First-principles data

crystal	symmetry	system	method	remark	result	observed
cubic Hf3N4	I-43d	Bi substituting for Hf, 1 in 12	PBEsol	-	calculated widest gap near the Fermi level 0.334 eV; calculated gap between filled and empty levels 0.000 eV	undoped Hf3N4 (I-43d): band gap 2.05 eV (soft X-ray absorption and emission spectroscopy)
hexagonal Hf6Zr2Mn	P-62m	tantalum replacing zirconium (Ta_Zr), 1 in every 6 substituted	r²SCAN	-	lattice constant a 8.219 Å; lattice constant c 3.242 Å; mean distance from the doped site to its 11 nearest neighbours 3.066 Å; change in volume per atom -0.922 %	-
orthorhombic Ga2AlAs3	C2221	indium replacing gallium (In_Ga) (site 1 of 2), 1 in every 8 substituted	HSE06	doubtful: it includes the strain energy of another functional's geometry	substitution energy 0.3 eV	-
BaPdS2	-	(110)-cut slab, around 11 angstroms thick, outermost barium swapped out for strontium	HSE06	-	electron affinity 3.0 eV	-
rhombohedral HfTeH2	R3m	neutral missing hydrogen atom (v_H) (site 2 of 2), supercell size: 64 atoms, reference: pure elements	MACE-MPA-0+D3(BJ) (machine-learned potential)	-	formation energy 0.6 eV	-
La2AlSi	Pmc21	-	r²SCAN+rVV10+SOC	-	density of states within about 0.2 eV of the Fermi level 0.906 states/eV per atom	-
(001)-oriented tetragonal Ag2Al surface	P4/nmm	12.0 Å slab	r²SCAN+rVV10	-	work function 4.6 eV	-
tetragonal HfCoGe2	P4/nmm	-	PBEsol	-	density of states within about 0.2 eV of the Fermi level 0.524 states/eV per atom; shear modulus (Hill average) 84.52 GPa; Young's modulus (Hill average) 212.3 GPa; elastic constant C11 235.5 GPa; elastic constant C12 100.3 GPa; elastic constant C13 108.9 GPa	-
Cs3RbAu2P2	Pm	neutral Au-on-Cs antisite (site 1 of 3), 32-atom cell, from the pure elements	r²SCAN	-	formation energy 0.6 eV	-
(101)-oriented tetragonal Ti2Te surface	I4/mmm	13.0 Å slab	mBEEF	-	work function 2.7 eV	-
cubic TiRuFeAl	F-43m	-	MS-PBEl	-	density of states within about 0.4 eV of the Fermi level 0.952 states/eV per atom; spin polarisation near the Fermi level -46.78 %; largest spin moment on one atom 0.827 μB	-
cinnabar-type HgSe	P3221	-	r²SCAN+D3(BJ)	-	lattice constant a 4.320 Å; lattice constant c 9.825 Å	-
tetragonal Zr4SiGeAs2Te4	I-42m	-	rev-vdW-DF2	-	density of states within about 0.4 eV of the Fermi level 0.353 states/eV per atom	-
rhombohedral Ni5Cu3	R-3m	neutral missing nickel atom (v_Ni) (site 2 of 3), 32-atom simulation cell	PBEsol	-	density of states within about 0.4 eV of the Fermi level 1.337 states/eV per atom; spin polarisation near the Fermi level -36.07 %; net spin moment of the cell 7.331 μB; largest spin moment on one atom 0.443 μB	-
(010)-oriented orthorhombic ordered Cd0.5Zn0.5S surface	Pna21	11.9 Å slab	PBEsol	-	calculated band gap 2.0 eV	-
CaMg2Zn9	C2/m	-	r²SCAN	-	formation energy -0.2 eV per atom	-
triclinic GeAsF5	P1	-	rev-vdW-DF2	-	mean electron effective mass 1.46 electron masses	-
tetragonal CaPtPdGa2	I-4m2	neutral missing palladium atom (v_Pd), supercell size: 25 atoms, reference: pure elements	PET-OMat-S (machine-learned potential)	-	formation energy 1.1 eV	-
tetragonal Al2CS	I-42d	-	rMS-RPBEl	doubtful	hole mass (harmonic mean over directions) 0.516 m_e	-
monoclinic Ti6In6PN2	C2/m	-	r²SCAN	-	density of states within about 0.4 eV of the Fermi level 0.531 states/eV per atom; energy of mixing from Ti2In2N and Ti2In2P in the R-3m structure 19.73 meV/atom	-
RhCoP	P4/nmm	-	r²SCAN	-	density of states within about 0.2 eV of the Fermi level 0.738 states/eV per atom	-
HfSnS2Te2	P3m1	neutral Te-on-Sn antisite (next to 6 Te), 36-atom cell	rVV10	-	mean outward shift of the defect site's first shell of neighbours 0.099 Å; largest shift of a host atom 0.340 Å	-
YCuAl2	C2/m	neutral O interstitial, 36-atom cell, from the pure elements	HSE06	doubtful: it includes the strain energy of another functional's geometry	formation energy -3.5 eV	-
(11-20)-oriented rhombohedral CaZrP2 surface	R3m	3.8 Å slab	LDA	-	ionization potential 4.7 eV	-